TlAsP2Se6 (P2_1, no. 4) by hybrid DFT (HSE06) → calculated bandgap 2.29 eV
alpha-Fe2O3, (11-20) facet, 9.4 Å slab by hybrid DFT (HSE06) → calculated bandgap 0.43 eV; vs expt.: bulk Fe2O3 (hematite (alpha), R-3c): band gap = 1.87 eV (powder, UV-visible diffuse reflectance spectroscopy)
Ti2InN (P63/mmc), (11-20) surface, 6.1 Å film by r²SCAN+SOC → calculated bandgap 0.00 eV; vs expt.: bulk Ti2InN (Cr2AlC type, P63/mmc): band gap = 0 eV (a metal, no gap)
Tl5Br4I (I4/mmm, no. 139), (110) facet, 13.3 Å slab by DFT (PBEsol) → calculated bandgap 2.10 eV
Cu2AuY3Mg3 (P-62m, no. 189) by hybrid DFT (HSE06) → calculated bandgap 0.00 eV
Zr4HfC5 (I4/mmm, no. 139) by HISS → calculated bandgap 0.00 eV
Cd2Mn3O8 (C2/m), (110) surface, 5.0 Å film by DFT (r2SCAN) (remark: not the ground state) → calculated bandgap 1.06 eV
Ga5PAs3Sb (R3m, no. 160), (11-20) facet, 6.1 Å slab by HISS → calculated bandgap 0.98 eV
Cu5Rh2 (C2/c, no. 15), (110) facet, 8.3 Å slab by HSEsol → calculated bandgap 0.00 eV
Rb2ReBr6 (Fm-3m), (110) surface, 11.1 Å film by HISS (remark: not the ground state) → calculated bandgap 3.48 eV
BiNbZr3, (001) thin film, roughly 11 angstroms thick, using the ordered phase's crystallographic axes, outermost bismuth atoms replaced by arsenic by hybrid DFT (HSE06) → calculated bandgap 0.00 eV
Al2Ru3Mo (Cmmm, no. 65) by DFT (PBEsol) → calculated bandgap 0.00 eV
Mg3BN3 (P6_3/m, no. 176), (0001) facet, 4.5 Å slab by hybrid DFT (HSE06) → calculated bandgap 2.98 eV
Hf4GeC2Bi (P-6m2, no. 187) by hybrid DFT (HSE06) → calculated bandgap 0.00 eV
CdSnGe2O6 (C2/c) by hybrid DFT (HSE06) → calculated bandgap 2.11 eV
Rb2TeO2F4, (110) thin film, thickness ≈ 10 Å, indexed as {10-10} in the underlying hexagonal cell by hybrid DFT (HSE06) → calculated bandgap 5.02 eV
GaZnNO (Pmc2_1, no. 26) by HSEsol → calculated bandgap 2.68 eV
ZrHfS2Se2 (P2_1/m, no. 11), isolated sheet, 4-layer-thick film by HISS (remark: doubtful: the k-points may have missed a band edge, or a crossing of bands) → calculated bandgap 1.74 eV
V3Ti (Cmcm, no. 63), (110) facet, 9.9 Å slab by hybrid DFT (HSE06) → calculated bandgap 0.00 eV
Sn2AuAg5 (Amm2, no. 38) by SG4 → calculated bandgap 0.00 eV
Mn2SrSiGe (Cmcm, no. 63) by DFT (PBEsol) (remark: doubtful: it relaxed to a cell whose proportions differ from the given one's by over 8%) → calculated bandgap 0.00 eV
Ni4Co (I4/m, no. 87), (110) facet, 7.8 Å slab by HISS → calculated bandgap 0.00 eV
MoW2Nb, (010) thin film, approximately 9 Å thick, indexed in the unit cell of the ordered structure by MGGAC → calculated bandgap 0.00 eV
CdSiP2 chalcopyrite by r²SCAN+D4 → calculated bandgap 1.61 eV; vs expt.: band gap = 2.2 eV (chalcopyrite, 0 K)
WSr2O5 (C2, no. 5) by DFT (PBEsol) → calculated bandgap 3.63 eV; vs expt.: WSr2O5 (Pna21): band gap = 4.0 eV (powder, UV-vis diffuse reflectance)
NaP3O8 (C2/m, no. 12) by DSH → calculated bandgap 9.38 eV
AlIn2N3 (P-3m1, no. 164) by BLYP → calculated bandgap 1.25 eV
VNb5 (C2/m, no. 12), (010) facet, 13.6 Å slab by hybrid DFT (HSE06) → calculated bandgap 0.00 eV
NiPdGe (P2_1/m, no. 11) by hybrid DFT (HSE06) → calculated bandgap 0.00 eV
Zn3Pd2Sr2 (C2/m, no. 12), (110) facet, 11.4 Å slab by HSEsol → calculated bandgap 0.00 eV
CoV8 (I4/mmm, no. 139), (110) facet, 12.3 Å slab by hybrid DFT (HSE06) → calculated bandgap 0.00 eV
Ga3Ti2 (P4/m, no. 83), (110) facet, 4.4 Å slab by hybrid DFT (HSE06) → calculated bandgap 0.00 eV